- tetragonal TiNb$_{2}$Ga in P4$_{2}$/mmc: r2SCAN ρ 7.461 g/cc, mean nearest-neighbour distance 2.617 Å, lattice parameter along the a axis 5.098 Å, c-axis lattice parameter 5.196 Å, mean distance d$_{avg}$ of the 12 nearest atoms from the Ga site 2.868 Å
- orthorhombic GaAl$_{3}$Sb$_{4}$ in Pmm2: r2SCAN ρ 4.515 g/cc, mean nearest-neighbour distance 2.667 Å, lattice parameter along the a axis 4.364 Å, length of lattice vector b 8.729 Å, c-axis lattice parameter 6.156 Å, average distance d$_{avg}$ from Sb to the 4 nearest atoms 2.670 Å
- tetragonal ZnMgS$_{2}$ in P4/mmm: HSE06 ρ 3.767 g/cc, mean nearest-neighbour distance 2.568 Å, lattice parameter along the a axis 3.632 Å, c-axis lattice parameter 5.139 Å, mean distance d$_{avg}$ of the 6 nearest atoms from the Zn site 2.569 Å
- monoclinic La$_{4}$Ga$_{2}$SiGe$_{5}$ in C2: r2SCAN ρ 6.399 g/cc, mean nearest-neighbour distance 2.674 Å, lattice parameter along the a axis 6.289 Å, length of lattice vector b 14.26 Å, c-axis lattice parameter 6.289 Å, conventional unit cell angle β 91.49 °
- Hg3S2Te in I-4m2: r2SCAN ρ 7.543 g/cc, mean nearest-neighbour distance 2.632 Å, lattice parameter along the a axis 4.376 Å, c-axis lattice parameter 18.24 Å, mean distance d$_{avg}$ of the 4 nearest atoms from the Hg site 2.668 Å
- orthorhombic RuRhAl in Cmcm: r2SCAN ρ 9.238 g/cc, mean nearest-neighbour distance 2.530 Å, lattice parameter along the a axis 4.248 Å, length of lattice vector b 8.690 Å, c-axis lattice parameter 4.498 Å, mean distance d$_{avg}$ of the 14 nearest atoms from the Rh site 2.794 Å
- BiSeCl in P63mc: HSE06+D3 ρ 5.877 g/cc, mean nearest-neighbour distance 2.856 Å, lattice parameter along the a axis 4.098 Å, c-axis lattice parameter 12.56 Å, mean distance d$_{avg}$ of the 3 nearest atoms from the Cl site 2.924 Å
- trigonal TiWSeTe$_{3}$ in P3m1: r2SCAN+rVV10 ρ 7.586 g/cc, mean nearest-neighbour distance 2.688 Å, lattice parameter along the a axis 3.561 Å, c-axis lattice parameter 13.82 Å, mean distance d$_{avg}$ of the 6 nearest atoms from the W site 2.658 Å
- cubic Ba$_{2}$ZrFeO$_{6}$ in Fm-3m: r2SCAN ρ 6.399 g/cc, mean nearest-neighbour distance 2.162 Å, lattice parameter along the a axis 8.130 Å, mean distance d$_{avg}$ of the 6 nearest atoms from the Zr site 2.097 Å
- rhombohedral Zn$_{2}$AlBiO$_{6}$ in R3: r2SCAN ρ 7.200 g/cc, mean nearest-neighbour distance 1.955 Å, lattice parameter along the a axis 5.188 Å, c-axis lattice parameter 13.74 Å, mean distance d$_{avg}$ of the 6 nearest atoms from the Zn site 2.148 Å
- ScAlN2 in C2/m: HSE06 ρ 3.612 g/cc, mean nearest-neighbour distance 1.965 Å, lattice parameter along the a axis 10.53 Å, length of lattice vector b 3.467 Å, c-axis lattice parameter 6.161 Å, conventional unit cell angle β 125.2 °
- tetragonal BaMgBiF in P4/nmm: r2SCAN ρ 6.030 g/cc, mean nearest-neighbour distance 2.814 Å, lattice parameter along the a axis 4.660 Å, c-axis lattice parameter 9.882 Å, mean distance d$_{avg}$ of the 4 nearest atoms from the Bi site 2.942 Å [expt.: a = 4.636, c = 9.86 Å (LaOAgS-type (1111) tetragonal, 293 K, powder XRD)]
- trigonal Mn$_{3}$HgS$_{2}$Te$_{2}$ in P3m1: r2SCAN (remark: not the ground state) ρ 5.130 g/cc, mean nearest-neighbour distance 2.556 Å, lattice parameter along the a axis 4.276 Å, c-axis lattice parameter 13.99 Å, mean distance d$_{avg}$ of the 4 nearest atoms from the Mn site 2.605 Å
- orthorhombic Mn$_{3}$Co$_{5}$RuBi$_{3}$ in Imm2: r2SCAN ρ 11.19 g/cc, mean nearest-neighbour distance 2.643 Å, lattice parameter along the a axis 4.355 Å, length of lattice vector b 13.09 Å, c-axis lattice parameter 6.179 Å, average distance d$_{avg}$ from Ru to the 8 nearest atoms 2.706 Å
- monoclinic ScAu$_{4}$ in C2/m: PBEsol ρ 16.06 g/cc, mean nearest-neighbour distance 2.863 Å, lattice parameter along the a axis 9.239 Å, length of lattice vector b 4.026 Å, c-axis lattice parameter 6.536 Å, conventional unit cell angle β 134.9 °
- orthorhombic YHfNO$_{2}$ in I2$_{1}$2$_{1}$2$_{1}$: HSE06 ρ 8.064 g/cc, mean nearest-neighbour distance 2.127 Å, lattice parameter along the a axis 5.618 Å, length of lattice vector b 5.741 Å, c-axis lattice parameter 8.003 Å, mean distance d$_{avg}$ of the 5 nearest atoms from the Y site 2.326 Å